Computed values

Ag$_3$Ti (space group No. 225) was studied in MACE-MPA-0 (machine-learned potential), where its mean atomic volume equals 17.8 Å^3/atom. GaIn$_3$Sb$_4$ (space group No. 121) was studied in r²SCAN (remark: doubtful: the gap is so narrow that the bands may be crossed or inverted), where its computed bandgap energy equals 0.05 eV. YNi2Mg3 (space group P6/mmm) was studied in optB86b-vdW, where its formation energy per atom equals -0.14 eV per atom. YOH (space group No. 216) (on the lattice of LaOH) was studied in HSE06, where its computed direct gap E$_g$,dir equals 5.115 eV and its directional harmonic mean hole mass ⟨1/m$_h$*⟩⁻¹ equals 1.544 m0. Within r²SCAN, Cr3Si-type AlNb$_3$ (-1% uniaxial strain along [001]) is found to have a D(E) averaged from about 0.2 eV below to about 0.2 eV above E$_F$ of 1.416 states/eV per atom, an energy relative to the unstrained structure of -0.302 meV per atom and an axial stress under uniaxial loading (tensile positive) of -0.808 GPa. AlRh$_2$Fe (space group No. 123) (spins parallel) was studied in GAM, where its net spin moment equals 1.09 μB per atom. MgZrRhIn (space group F-43m) was studied in r²SCAN, where its mean atomic volume equals 18.0 Å^3/atom. Within PBEsol, Pt$_7$Mn (space group No. 139) is found to have a D(E) averaged from about 0.4 eV below to about 0.4 eV above E$_F$ of 1.129 states/eV per atom and a max. atomic spin moment m$_s$ of 3.826 Bohr magnetons. Within DSH, coesite (SiO$_2$) (+1.6% biaxial strain in the (010) plane, other dimensions held) is found to have a computed direct gap E$_g$,dir of 10.07 eV. Measurements on unstrained SiO2 (P42/mnm) find an optical gap of 8.75 eV (single crystal, 290 K, optical absorption threshold). Within r²SCAN+D3(BJ), AuCl$_3$ (space group No. 14) (at 0.5 GPa) is found to have a cell length a of 6.368 Å, a b lattice parameter of 10.89 Å, a lattice constant c of 6.216 Å, a mass density of 5.036 g cm⁻³, an average distance from each atom to its closest neighbor of 2.283 Å and a min. Cl–1NN distance of 2.258 Å. In the lab, AuCl3 (P21/c) shows a = 6.57, b = 11.04, c = 6.44 Å (X-ray cell quoted from Acta Cryst. 11, on the paper's own axes). In the lab, AuCl3 (monoclinic, P21/c) at ambient pressure shows a density of 4.7 g/cm³ (298 K). Pd3Se4 (space group C2/m) was studied in PBEsol, where its mean atomic volume equals 18.9 Å^3/atom. Within TASK, InVHf$_2$ (space group No. 123) is found to have an optical reflectivity at a wavelength of 589 nm of 46.24 %, a RI at 589 nm of 4.034, an extinction coefficient κ (λ = 589 nm) of 2.162, a RI at 193 nm of 1.096 and an extinction coefficient κ (λ = 193 nm) of 2.241. Within PBEsol, Sn$_3$CuPd$_{12}$ (space group No. 123) is found to have a mass density of 11.55 g cm⁻³, an average distance from each atom to its closest neighbor of 2.753 Å, a cell length a of 3.953 Å, a lattice constant c of 15.60 Å and a mean Cu-site bond distance (CN = 12) of 2.727 Å. PdRh$_4$Si$_2$ (space group No. 166) was studied in r²SCAN, where its formation energy per atom equals -0.51 eV per atom. Within HSE06, Li$_4$CoY$_5$ (space group No. 123) is found to have a computed bandgap energy of 0.00 eV. Pt$_6$Pd$_2$Ru (space group No. 71) was studied in PBEsol, where its spin polarization near the Fermi level equals 0.78 %. In$_5$Ru$_4$Fe (space group No. 123) (at 10 GPa) was studied in r²SCAN, where its D(E) averaged from about 0.2 eV below to about 0.2 eV above E$_F$ equals 0.839 states/eV per atom, its spin polarization near the Fermi level equals -25.98 % and its max. atomic spin moment m$_s$ equals 2.395 Bohr magnetons. Within r²SCAN, CoCu$_3$Mn$_2$O$_6$ (space group No. 12) is found to have a max. atomic spin moment m$_s$ of 3.820 Bohr magnetons. SnCu$_2$P$_2$ (space group No. 122) was studied in SOGGA11-X, where its computed direct gap E$_g$,dir equals 1.038 eV. LaNiO2 (space group P4/mmm) was studied in vdW-DF-cx, where its net spin moment equals 0.00 μB per atom. MoTi$_3$C$_3$N (space group No. 160) was studied in BLYP, where its D(E) averaged from about 0.2 eV below to about 0.2 eV above E$_F$ equals 0.392 states/eV per atom. GeSi$_9$C$_2$ (space group No. 156) (on the lattice of SnSi9C2) was studied in LDA, where its computed bandgap energy equals 0.00 eV. MoWAl10 (space group P312) was studied in PET-OMat-S (machine-learned potential), where its C44 equals 111.0 GPa, its Hill-averaged Poisson ratio equals 0.214, its longitudinal sound speed in the polycrystalline material equals 7.487 km s⁻¹, its S-wave velocity of the polycrystalline material equals 4.516 km s⁻¹ and its Debye temperature from elastic constants equals 597.7 K. Hf4ZrS9Se (space group P3m1) was studied in r²SCAN+D3(BJ), where its directional harmonic mean hole mass ⟨1/m$_h$*⟩⁻¹ equals 0.332 m0. CrMo3C2N2 (space group P3m1) was studied in MACE-MPA-0 (machine-learned potential), where its softest optical mode frequency at q = 0 (negative if unstable) equals 94.27 cm-1. RuMnSi$_4$ (space group No. 123) was studied in PBEsol, where its formation energy per atom equals -0.46 eV per atom. Within MACE-MPA-0 (machine-learned potential), Sr2HfH8 (space group C2/m) is found to have a formation energy per atom of -0.32 eV per atom. 1T-ZrSe$_2$ was studied in r²SCAN+D3(BJ), where its mass density equals 5.405 g cm⁻³, its average distance from each atom to its closest neighbor equals 2.689 Å, its cell length a equals 3.785 Å, its lattice constant c equals 6.169 Å and its mean Se-site bond distance (CN = 3) equals 2.689 Å. Experimentally, it has a density of 5.48 g/cm³ (hexagonal) and a = 3.76, c = 6.15 Å (C6 (CdI2 type), 298 K, Zr-rich, Zr excess 0.05 to 0.08). Within BEEF-vdW, skippenite (Bi$_2$Se$_2$Te) (space group No. 166) (+3.6% uniaxial strain along [0001]) is found to have a directional harmonic mean hole mass ⟨1/m$_h$*⟩⁻¹ of 0.996 m0, a median of the optical transition energies of 2.361 eV, an energy relative to the unstrained structure of 1.270 meV per atom and an axial stress under uniaxial loading (tensile positive) of 0.358 GPa. Zr3Pt2NiGe3 (space group P3m1) (+1% biaxial strain in the (11-20) plane) was studied in HSE06 (remark: doubtful), where its effective mass of electrons equals 0.91 m0. Al$_2$CoRu$_2$Nb (space group No. 51) was studied in AM05, where its net spin moment equals 0.00 μB per atom. Ta$_2$NiSe$_6$ (space group No. 12) (at 2 GPa) was studied in rVV10, where its D(E) averaged from about 0.2 eV below to about 0.2 eV above E$_F$ equals 0.205 states/eV per atom.